We ran PET-OMat-S (machine-learned potential) on ReMoO6 (P4/mmm) and found that its cell volume per atom is 14 Å^3/atom.
We ran PBE+U on Cs2SrCo2F8 (R-3m) and found that its cell volume per atom is 20 Å^3/atom.
We ran GFN1-xTB (tight binding) on SnSi5 (P3m1) and found that its cell volume per atom is 23 Å^3/atom.
When MgZn4O5 (I-4m2) (-2.25% uniaxial strain along [001]) is calculated with SevenNet-0 (machine-learned potential), the cell volume per atom is 12 Å^3/atom.
We ran SevenNet-0 (machine-learned potential) on Cs2FCl (R-3m) (+2.4% biaxial strain in the (0001) plane) and found that its cell volume per atom is 36 Å^3/atom.
When θ-Ni2Si (P63/mmc) (at 10 GPa) is calculated with GGA-PBE, the cell volume per atom is 11 Å^3/atom. In experiments on Ni2Si (P63/mmc) at ambient pressure, the volume is 10.22 Å³/atom (diffraction).
When Pb4SSe3 (No. 166) (+1% uniaxial strain along [11-20]) is calculated with GGA-PBEsol, the cell volume per atom is 28 Å^3/atom.
When ZrMgN2 (No. 166) is calculated with MACE-MPA-0 (machine-learned potential), the cell volume per atom is 12 Å^3/atom.
When CoY5Sb3 (No. 193) is calculated with GGA-PBE, the cell volume per atom is 26 Å^3/atom.
We ran PET-OMat-S (machine-learned potential) on Ga5As4Sb (No. 8) and found that its cell volume per atom is 25 Å^3/atom.
We ran WC on AlGa7Au4 (No. 38) and found that its cell volume per atom is 19 Å^3/atom.
We ran CHGNet 0.3.0 (machine-learned potential) on Ag2PbO2 (C2/c) (-1.5% biaxial strain in the (001) plane) and found that its cell volume per atom is 18 Å^3/atom. Experimentally, unstrained Ag2PbO2 (C2/c) has a volume of 17.34 Å³/atom (diffraction).
We ran LDA on PtVSi (No. 216) (at 16 GPa) and found that its cell volume per atom is 15 Å^3/atom.
When ZrHf3N4 (No. 12) (-2% biaxial strain in the (010) plane) is calculated with MACE-MPA-0 (machine-learned potential), the cell volume per atom is 12 Å^3/atom.
When A15 V3Sb (Pm-3n) is calculated with GGA-PBEsol, the cell volume per atom is 15 Å^3/atom. Experiment gives it a volume of 15.07 Å³/atom (diffraction).
We ran GGA-PBE on Pt2AgAsO4 (No. 71) and found that its cell volume per atom is 13 Å^3/atom.